{"formula": "Sr2TiRuO6", "sg": "P4/mmm", "case": "at 3 GPa", "xc": "r2SCAN", "net magnetic moment [μB/atom]": 0.20}
{"formula": "ordered Zr0.125Ti0.875Co", "sg": "No. 139", "xc": "PBE", "net magnetic moment [μB/atom]": 0.43}
{"formula": "CdMn3S4", "sg": "No. 164", "case": "at a pressure of 1.5 GPa", "xc": "PBE", "net magnetic moment [μB/atom]": 0.62}
{"formula": "T′-CuO4Pr2", "sg": "No. 139", "case": "at a pressure of 2.5 GPa", "xc": "PBE", "net magnetic moment [μB/atom]": 0.50}
{"formula": "C14 ScFe2", "sg": "P63/mmc", "case": "-1% biaxial strain in the (0001) plane", "xc": "PBEsol", "net magnetic moment [μB/atom]": 0.78, "measured": "ScFe2 (P63/mmc): net moment = 0.773 μB/atom (at 4 K, from magnetisation isotherms, on a powder)"}
{"formula": "AlBi2O6Ru", "sg": "No. 225", "case": "at a pressure of 8 GPa", "xc": "r2SCAN", "remark": "doubtful", "net magnetic moment [μB/atom]": 0.11}
{"formula": "CrNbO4", "sg": "No. 65", "case": "AFM, alternating (001) planes", "xc": "r2SCAN", "net magnetic moment [μB/atom]": 0.00}
{"formula": "CrZn2Te3", "sg": "Imm2", "case": "at 3 GPa", "xc": "PBE", "net magnetic moment [μB/atom]": 0.67}